{"formula": "Br₂Ca₄NSb", "sg": "I4̄m2, tetragonal", "case": "at 1 GPa", "xc": "PBE0@PBE", "calculated band gap [eV]": 2.97}
{"formula": "AlN", "case": "free-standing 2D crystal, -0.8% biaxial strain in its plane", "xc": "hybrid DFT (HSE06)", "calculated band gap [eV]": 4.07}
{"formula": "orthorhombic CaTiO3", "sg": "Pnma", "case": "+0.5% uniaxial strain along [001]", "xc": "DFT (PBEsol)", "calculated band gap [eV]": 2.44, "experimental value": "unstrained CaTiO3 (orthorhombic perovskite, Pnma): band gap 3.46 eV"}
{"formula": "Ga₃InN₄", "sg": "P3m1, trigonal", "xc": "GW (G0W0 from PBE)", "calculated band gap [eV]": 1.54, "experimental value": "Ga3InN4 (alloy, P63mc): band gap 2.55 eV (film, 105 nm, 295 K, optical transmission)"}
{"formula": "Al₂GaP₃", "sg": "P3m1, trigonal", "xc": "PBE+D3", "calculated band gap [eV]": 1.59}
{"formula": "CdH₂O₄Sn", "sg": "Pm, monoclinic", "xc": "HSE06@PBE", "calculated band gap [eV]": 2.76}
{"formula": "CaSnZnO3", "sg": "P4mm", "xc": "DFT-LDA", "calculated band gap [eV]": 0.00}
{"formula": "CN₃Ru₂Ta₂", "sg": "C2/m, monoclinic", "xc": "DFT (PBEsol)", "calculated band gap [eV]": 0.00}